Calculated properties

orthorhombic Li₃NbTe₂S₂ (Cmm2) was studied in PET-OMAD-S (machine-learned potential), where its bulk elastic modulus equals 10 GPa.
Within PET-MAD-S 1.6 (machine-learned potential), tetragonal perovskite CsAgF₃ (remark: doubtful) is found to have an average volume per atom of 17.3 Å^3/atom. Experiment gives it a volume of 17.94 Å³/atom (diffraction).